Simulation summary

niobium monophosphide (space group #109), +1.6% equibiaxial strain in (001), other strain components zero by DFT-PBEsol => theoretical band gap Eg 0.0 eV; vs lab value: unstrained NbP (I41md): band gap 0 eV (a metal, no gap)
wurtzite boron nitride, +2% strain along [11̄00], no Poisson relaxation by DFT-PBEsol => strain energy 6.816 meV/atom, uniaxial stress (+ tensile, − compressive) 18.11 GPa
Sn₂CuAg₅ (space group #6), uniaxial strain ε = -1% along [001] by DFT-PBEsol => volume per atom 17 Å3/atom
simple cubic elemental tin by PBE+D3(BJ) => electronic density of states near the Fermi level (within about 0.4 eV) 0.557 states/eV per atom
Mg4TiSnO8 (space group F-43m), on the lattice of Mg4SnSiO8 by DFT-PBEsol => mean nearest-neighbour (NN) spacing 1.924 angstrom, mean Ti-site bond distance (CN = 4) 1.833 angstrom
SnSi₂O₆ (space group #5) by DFT-PBEsol => volume per atom 14 Å3/atom
AlYB₂N₄ (space group #156) by HSE06@PBE => theoretical band gap Eg 2.0 eV
Zr2MoRu3Si3 (space group Amm2) by DFT-r2SCAN => longest center-to-vertex distance in the Si coordination polyhedron 2.793 angstrom
L10 PtNi, ferromagnetically ordered by DFT-PBE => formation energy from the elements -0.1 eV atom⁻¹; vs lab value: Pt0.5Ni0.5 (alloy, Fm-3m): formation enthalpy -9.264 kJ/mol (298 K, solid solution, from solid Pt and Ni)
ScCu2InO4 (space group P-3m1) by DFT-HSE06 => theoretical minimum direct band gap 3.092 eV
ordered In₀.₅Al₀.₅BP₂ (space group #38), uniaxial strain ε = -1% along [001] by DFT-PBEsol => lowest zone-center optical phonon frequency (negative if imaginary) 57.11 cm^-1
beta-titanium by DFT-r2SCAN => volume per atom 17 Å3/atom; vs lab value: volume 17.68 Å³/atom (298 K, diffraction)
Cd₃SeTe₂ (space group #156), at the lattice parameters of Hg₃SeTe₂ by PET-OMat-S+D3(BJ) (machine-learned potential) => c44 11.26 GPa, Hill-averaged Poisson ratio 0.346, longitudinal wave velocity of the polycrystalline aggregate 3.168 km s⁻¹, S-wave velocity of the polycrystalline material 1.539 km s⁻¹, Debye temperature from elastic constants 160.0 K
ε-indium(II) selenide, (0001)-plane biaxial strain: -3% by PET-OMAD-S+D3(BJ) (machine-learned potential) => strain energy 13.40 meV/atom, average of the two in-plane principal stresses (tension taken as positive) -2.801 GPa
TiSi3C4 (space group P3m1) by DFT-r2SCAN => effective mass of electrons 0.52 mₑ
Mo₂WTa (space group #10), (001)-plane biaxial strain: -2% by DFT-r2SCAN => electronic density of states near the Fermi level (within about 0.2 eV) 0.396 states/eV per atom, Fermi velocity averaged over the Fermi surface 7.666 10⁵ m/s
wurtzite indium monoantimonide (space group #186), initial space group Cmc21 by PBE+D4 => bulk elastic modulus 42 GPa; vs lab value: InSb (F-43m): bulk modulus 46.6 GPa (293 K)
HfSi₃O₈ (space group #160) by DFT-PBEsol (remark: doubtful: it includes the strain energy of another functional's geometry) => formation energy from the elements -2.9 eV atom⁻¹
Ag₅Ba (space group #191), (0001)-plane biaxial strain: +1.6% by DFT-PBEsol => volume per atom 22 Å3/atom; vs lab value: unstrained Ag5Ba (P6/mmm): volume 22.42 Å³/atom (diffraction)
MoNbN₂ (space group #187) by DFT-PBEsol => electronic density of states near the Fermi level (within about 0.2 eV) 0.438 states/eV per atom, Fermi velocity averaged over the Fermi surface 4.978 10⁵ m/s
Li2SbNbO6 (space group R-3), +1.5% uniaxial strain along [0001] by MACE-MPA-0 (machine-learned potential) => lowest zone-center optical phonon frequency (negative if imaginary) 141.3 cm^-1
WSiC₂ (space group #160) by PET-MAD-S 1.6 (machine-learned potential) (remark: without LO-TO splitting) => highest optical phonon frequency at Γ 789 cm^-1
CrNbN₂ (space group #156) by DFT-PBE => volume per atom 12 Å3/atom
Mn2Co4GaPb (space group R-3m) by DFT-r2SCAN (remark: doubtful: it includes the strain energy of another functional's geometry) => formation energy from the elements 0.0 eV atom⁻¹